Simulation summary

| Compound | Symmetry | Case | measured | Theory | Remark | Calculated minimum direct energy gap [eV] |
|---|---|---|---|---|---|---|
| TlScSe2 | R-3m, No. 166 | (11-20) slab, 5.8 Å slab | - | GLLB-SC | - | 1.975 |
| Si3Ge2Sn | Imm2 | (010) surface, 6.0 Å film, hydrogen-capped | - | GGA-PBE | - | 1.082 |
| thortveitite-type In2Si2O7 | - | (110) slab, 10.5 Å slab | - | HSE06@PBE | - | 4.033 |
| ZnBeSe2 | I-42d, No. 122 | (110) slab, 7.8 Å slab | - | PBEsol+D3(BJ) | - | 2.665 |
| Ge2SSe | P2_1/m, No. 11 | - | Ge2SSe (alloy, Pnma): smallest direct gap = 1.38 eV (polarised absorption and photoreflectance) | GGA-PBEsol | - | 1.015 |
| GaAl2As3 | P3m1 | (11-20) surface, 6.0 Å film | - | HSE06@PBE | - | 1.125 |
| Mg2CdZnO4 | P4mm | (110) surface, 8.8 Å film | - | GGA-PBE | - | 1.930 |
| Li2PdH4 | I4/mmm | (101) surface, 3.7 Å film | - | HSE | - | 4.023 |
| zinc-blende GaAs | F-43m, No. 216 | (110) slab, 4.0 Å slab | bulk GaAs (zincblende, F-43m): band gap = 1.43 eV | HSE | - | 2.513 |
| Si | Ia-3 | (110) surface, 14.1 Å film, hydrogen-capped | bulk Si (BC8, Ia-3): band gap = 0.03 eV (direct) | GGA-PBE | doubtful: the gap is so narrow that the bands may be crossed or inverted | 0.038 |
| Ga3InSb4 | R3m, No. 160 | (11-20) slab, 11.2 Å slab | bulk Ga0.75In0.25Sb (alloy, F-43m): band gap = 0.5 eV (polycrystal, 300 K, electrical and optical) | LDA | - | 0.441 |
| AlGa2In2As5 | Cm, No. 8 | (010) slab, 8.2 Å slab | - | PW91 | - | 1.190 |